Simulation summary

[DFT-r2SCAN] LuBrI2 [P21/m]: frequency of the lowest Γ-point optical mode (negative values denote imaginary frequencies) = 23.31 1/cm, mean clamped-ion dielectric constant = 3.814, static refractive index n(0) averaged over directions = 1.953
[DFT-HSE06] MgTiCuIn [P4mm] (remark: without LO-TO splitting): highest optical phonon frequency at Γ = 229 1/cm
[PET-OMat-S (machine-learned potential)] MoNiAl [Imma]: V/N = 13 Å^3/atom
[DFT-HSE06] AgCuCdGeSe2S2 [C2]: orientationally averaged effective hole mass (harmonic average) = 0.341 m_0, ΔE_mix vs. I4̄ AgCuCdGeSe₄ and I4̄ AgCuCdGeS₄ = 6.002 meV per atom
[optB88-vdW] 3R-ScCuO₂: V/N = 13 Å^3/atom; vs measured: volume 12.75 Å³/atom (diffraction)
[GFN1-xTB (tight binding)] ordered GaP₀.₈Sb₀.₂ [R3m], 4.5 GPa: V/N = 22 Å^3/atom
[MS-B86bl] CaZn₂Ag₂ [I4/mmm]: V/N = 20 Å^3/atom
[DFT-PBEsol] LaPd₂GeSi [I4mm]: V/N = 18 Å^3/atom
[DFT-r2SCAN] SC16 GaAs, +1% [001] uniaxial strain: V/N = 21 Å^3/atom; vs measured: unstrained GaAs (F-43m): volume 22.59 Å³/atom (diffraction)
[DFT-HSE06] AuInSn₂ [P4mm]: formation enthalpy = 0.0 eV/atom
[DFT-r2SCAN] Y₃Zn₂Si [P4/mmm]: frequency of the lowest Γ-point optical mode (negative values denote imaginary frequencies) = 68.14 1/cm
[r²SCAN+rVV10] Ti2GeSSe5 [P3m1]: V/N = 22 Å^3/atom
[HSEsol] Ge [R3̄m] (remark: doubtful): V/N = 19 Å^3/atom; vs measured: Ge (Fd-3m): volume 22.63 Å³/atom (298 K, diffraction)
[DFT-r2SCAN] TaAs [Immm], lattice parameters set to TaSi values: resistivity ρ at 300 K = 41 uOhm cm; vs measured: unstrained TaAs (I41md): resistivity 35 μΩ cm (single crystal, 300 K)
[rev-vdW-DF2] YWN₃ [R3c], -1% [112̄0] uniaxial strain: V/N = 12 Å^3/atom
[PBEsol+DMFT] B2 NiMn [Pm-3m], +1.6% uniaxial strain along [110]: maximum dynamically screened moment of a d shell in the paramagnetic state = 3.648 μ_B, maximum instantaneous local moment of a d shell = 3.778 μ_B